Computed values

According to r²SCAN+rVV10, AsCl2F (P212121, No. 19) has a total magnetic moment per atom of 0.00 μ_B/atom.

At the r²SCAN level, U3Co2Ge7 (Cmmm, No. 65) shows a cell volume per atom of 18.2 A^3/atom.

According to r²SCAN, Li5Be2Cd3P5 (P1, No. 1) (NSP calculation) has a cell volume per atom of 16.9 A^3/atom.

At the r²SCAN level, W2CrReB4 (Pmm2, No. 25) (NSP calculation) shows a theoretical density of 13.80 g cm⁻³, a cohesive energy of 6.78 eV atom⁻¹ and a density of states at the Fermi level of 0.52 per eV per atom.

According to GGA-PBE, elpasolite Rb2KAlF6 has a theoretical density of 3.39 g cm⁻³, a formation energy ΔE_cp relative to the most competing phases of -17 meV per atom and a cohesive energy of 4.44 eV atom⁻¹. As measured, it has a density of 3.554 g/cm³ (elpasolite, single crystal, 293 K, X-ray density, single-crystal X-ray diffraction).

According to r²SCAN+U+rVV10, CsTiCl4 (P4/mbm, No. 127) has a theoretical density of 3.06 g cm⁻³ and a formation energy ΔE_cp relative to the most competing phases of 72 meV per atom.

At the r²SCAN level, Ra5SbSe4 (C2/m, No. 12) shows a cell volume per atom of 41.0 A^3/atom.

At the r²SCAN level, KIrO4 (I41/a, No. 88) shows a total magnetic moment per atom of 0.00 μ_B/atom.

At the PBE+D3 level, AgSe2O5 (C2/c) shows a calculated smallest direct band-gap energy E_g,dir of 0.32 eV.

According to r²SCAN, KBaLaI6 (Fdd2) has a theoretical density of 3.47 g cm⁻³ and a cohesive energy of 3.42 eV atom⁻¹.

At the r²SCAN level, Er2Ni2In (P4/mbm) shows a relative mass taken up as O2 in the first step of 4.2 %.

At the HSE level, KGaH4 (I41/amd, No. 141) shows a calculated VBM–CBM gap of 5.26 eV.

According to GGA-PBE, KLi2FeO4 (I-42m) has a theoretical density of 2.79 g cm⁻³ and a cohesive energy of 4.25 eV atom⁻¹.

At the r²SCAN level, Co2RhO6 (P-31m, No. 162) shows an E_form of -0.89 eV atom⁻¹.

According to r²SCAN, Ca3Mn2N2F4 (Pmmn) has a cell volume per atom of 13.6 A^3/atom.

According to r²SCANh, Sr2LuTaO6 (Fm-3m, No. 225) has a cell volume per atom of 14.0 A^3/atom.

At the r²SCAN+D3 level, HfTi2N3Br3 (Pmmn) shows a total magnetic moment per atom of 0.00 μ_B/atom.

According to r²SCAN, CaCo2N2 (Immm, No. 71) has a shear modulus of elasticity of 62 GPa and an E-modulus of 162 GPa.

According to GGA-PBE, TbFeSi2 (Cmcm, No. 63) has a shear modulus of elasticity of 79.1 GPa and an E-modulus of 195 GPa.

At the r²SCAN+rVV10 level, CuS (P-3m1, No. 164) shows a cell volume per atom of 16.1 A^3/atom. Measurements on CuS (P63/mmc) find a volume of 17.01 Å³/atom (diffraction).

According to GGA-PBE, La2OsIr3Si4 (C222) has a total magnetic moment per atom of 0.00 μ_B/atom.

According to r²SCAN+U fit to orders, TiVO4 (C2221, No. 20) has a spin-wave bandwidth (total-energy mapping method) of 81 meV, a Curie–Weiss temperature Θ_CW from exchange parameters fitted to magnetic orderings of 81 K and a magnon stiffness by total-energy mapping analysis of 76 meV Å².

According to HSE, Li2BeF4 (R-3) has a calculated VBM–CBM gap of 10.06 eV.

At the GGA-PBE level, Mo3Ir (Pm-3n) shows a total magnetic moment per atom of 0.00 μ_B/atom.

According to r²SCAN, Mo2ReSi6 (I4/mmm, No. 139) has a B_0 of 227 GPa.

According to GGA-PBE, rock salt PbSe (Fm-3m, No. 225) has a cell volume per atom of 30.0 A^3/atom. Experimentally, it has a volume of 28.45 Å³/atom (120 K, diffraction).

At the r²SCAN+rVV10 level, Eu2(SO4)F2 (C2/c, No. 15) shows a shear modulus of elasticity of 27 GPa and an E-modulus of 73 GPa.

According to r²SCAN, KScF4 (Cmcm, No. 63) has a theoretical density of 2.68 g cm⁻³, a formation energy ΔE_cp relative to the most competing phases of 4 meV per atom and a cohesive energy of 5.29 eV atom⁻¹.

According to GGA-PBE, Rb2Mn3F12 (C2/m, No. 12) has an E_form of -2.50 eV atom⁻¹.

At the r²SCAN level, Mn4SnAs3 (Pmmn, No. 59) shows a cell volume per atom of 18.1 A^3/atom.

At the r²SCAN level, CaEu2Cl6 (P-3, No. 147) shows a total magnetic moment per atom of 1.56 μ_B/atom.

According to r²SCAN+U+rVV10, Co2OI2 (I4/mmm, No. 139) has a theoretical density of 5.61 g cm⁻³ and a formation energy ΔE_cp relative to the most competing phases of 108 meV per atom.